r2SCAN+rVV10 predicts that RuNF₂ [No. 14] has a mass density of 5.43 g/cm^3, an energy relative to the most stable decomposition products of -59 meV/atom and an atomisation energy per atom of 4.63 eV per atom.

r2SCAN+rVV10 predicts that CuS₂ [No. 62] has a volume per atom of 16.6 Å^3/atom. In the lab, CuS2 (P21) shows a volume of 15.50 Å³/atom (293 K, diffraction).

r2SCAN+U gives Mg₃MnFe₄Mo₄O₁₆ [No. 12] a magnetisation μ₀M with spins free to rotate of 0.33 T and a net moment per magnetic atom from an unconstrained noncollinear calculation of 0.99 Bohr magnetons.

r2SCAN+rVV10 gives Zn₃NiS₅ [No. 31] a formation energy per atom of -0.76 eV per atom.

DFT-r2SCAN gives V12Fe5B2 [Cmmm] a modulus of rigidity of 102 GPa and a Young's modulus E of 252 GPa.

r2SCAN+U predicts that NiHf2O5 [Cmcm] has a formation energy per atom of -3.13 eV per atom.

DFT-r2SCAN predicts that Sr₃MgGeP₄ [No. 14] has a formation energy per atom of -1.03 eV per atom.

HSEsol predicts that BaZnSb₂Te₅ [No. 63] has a calculated Eg (direct) of 0.99 eV, a calculated band gap in the presence of spin-orbit coupling of 0.76 eV, a mass density of 5.28 g/cm^3 and an energy relative to the most stable decomposition products of 109 meV/atom.

DFT-r2SCAN gives a (112) slab of Li₂Tc₄O₉ [No. 15] an IP of 5.11 eV.

DFT-r2SCAN predicts that Cu₃NiAl₄Se₈ [No. 81] has a mass density of 4.76 g/cm^3, an energy relative to the most stable decomposition products of 34 meV/atom and an atomisation energy per atom of 3.90 eV per atom.

DFT-r2SCAN predicts that Ta₃N₂ [No. 8] has a volume per atom of 12.3 Å^3/atom.

r2SCAN+rVV10 predicts that BiP₄ [No. 38] (spin polarization neglected) has a volume per atom of 23.9 Å^3/atom.